[rev-vdW-DF2] BiAuS2 [No. 156]: density of states within about 0.2 eV of the Fermi level = 0.274 states/eV per atom, mean Fermi velocity = 4.979 10⁵ m/s
[GW (G0W0@PBE)] SiZrO4 [No. 65]: theoretical band gap = 3.18 eV; vs measured: SiZrO4 (I41/amd): band gap = 7.1 eV (estimate from synchrotron-excited luminescence spectra)
[r2SCAN] MoPt [P-6m2]: density of states within about 0.2 eV of the Fermi level = 0.702 states/eV per atom, mean Fermi velocity = 5.986 10⁵ m/s
[PBE] LaZn3Si2 [P6/mmm]: bulk modulus = 76 GPa
[PET-OMat-S (machine-learned potential)] RuNb [No. 65]: energy relative to the P4/mmm structure = 109.4 meV/atom
[PBEsol] W3HfSe6Te2 [P-6m2]: theoretical band gap = 0.00 eV
[PBE] NbV3O8 [Cmmm], +2.25% shear strain between [001] and [100]: mean distance to the nearest neighbour = 1.948 Å, shortest distance from V to its first shell of neighbours = 1.912 Å, longest distance from V to its first shell of neighbours = 2.010 Å
[r2SCAN] SnSi3C2Ge2 [No. 6], sheared by +3.6% between the [001] and [010] axes (remark: doubtful: a label or description may not fit the structure that was computed): longest distance from Ge to its first shell of neighbours = 3.137 Å
[LDA] SnCdO2 [No. 99]: volume = 16.0 Å³/atom
[HSEsol] Y2GaInN4 [No. 111]: theoretical smallest direct gap = 1.527 eV
[PBEsol] CaF2 [Fm-3m], -1% biaxial strain in the (001) plane (remark: without LO-TO splitting): top optical phonon = 332 cm-1; vs measured: unstrained CaF2 (fluorite, Fm-3m): highest zone-centre phonon = 320 cm⁻¹ (Raman spectroscopy)
[PBEsol] Al2InScN4 [No. 6] (remark: doubtful): hole mass (harmonic mean over directions) = 2.551 m_e